How well do first-principles methods describe KLuS2 (R-3m)?

Lattice constant a
- measured: 3.949 Å (X-ray diffraction)
- calculated, PBEsol: 3.912 Å
- calculated, PBE: 3.976 Å
- calculated, r²SCAN: 3.956 Å

Band gap
- measured: 4.03 eV (optical gap, at room temperature, by photoluminescence excitation, on Eu-doped single-crystalline platelets)
- calculated, mBJ: 3.58 eV
- calculated, PBE: 2.35 eV
- calculated, PBE0: 4.13 eV
- calculated, PBEsol: 2.10 eV
- calculated, HSE06: 3.31 eV
- calculated, LDA: 1.90 eV
- calculated, r²SCAN+SOC: 2.56 eV
- calculated, r²SCAN: 2.70 eV
- calculated, PBEsol+D3: 2.04 eV
- calculated, rSCAN: 2.70 eV
- calculated, LDA (VWN)+SOC: 1.95 eV
- calculated, SCAN: 2.69 eV
- calculated, revPBE: 2.47 eV
- calculated, revTPSS: 2.09 eV